Simulation summary

r2SCAN+D4 predicts that As3PS6 [P1, No. 1] has an ε_s of 8.4.

r2SCAN predicts that BaHfF6 [R-3, No. 148] has an ε_s of 11.4.

r2SCAN+D4 gives SbI3Cl8 [P-1] an ε_s of 6.9.

r2SCAN+rVV10 gives KNaTe [Pnma] an ε_s of 7.7.

r2SCAN gives KLaSiS4 [P21] an ε_s of 10.5.

r2SCAN predicts that Rb4Ta3SbO12 [R-3m, No. 166] has an ε_s of 47.1.

HSE06 gives NaBi(CO3)2 [C2/c, No. 15] an ε_s of 12.8.

r2SCAN predicts that BaAg2S2 [P-3m1, No. 164] has an ε_s of 15.0.

HSE06 predicts that Ba2B3S6Br [R32] has an ε_s of 6.4.

HSE06 predicts that NaBiTi2O6 [R3, No. 146] has an ε_s of 98.8. As measured, Bi0.5Na0.5TiO3 (alloy, rhombohedral perovskite, R3c) has a static permittivity of 525 (ceramic, at 1 MHz).

r2SCAN gives PbF2 [Amm2, No. 38] an ε_s of 67.1. Experimentally, PbF2 (phase not stated) has a static permittivity of 26.3 (298 K).

HSE06 gives SrY2O4 [Pnma] an ε_s of 19.3. Experimentally, SrY2O4 (Pnma) has a static permittivity of 15.4 (polycrystal, microwave measurement at 11 GHz).

r2SCAN+D4 predicts that TiO2 [Pmmn, No. 59] has an ε_s of 29.3. When TiO2 (tetragonal) is measured, the static permittivity is 100 (at 1 MHz).

r2SCAN+rVV10 predicts that NaBeBr3 [C2/c, No. 15] has an ε_s of 5.7.

r2SCAN predicts that CuAl11O17 [P63/mmc, No. 194] has an ε_s of 10.6.

r2SCAN predicts that MgIn2Se4 [P-42m, No. 111] has an ε_s of 9.2.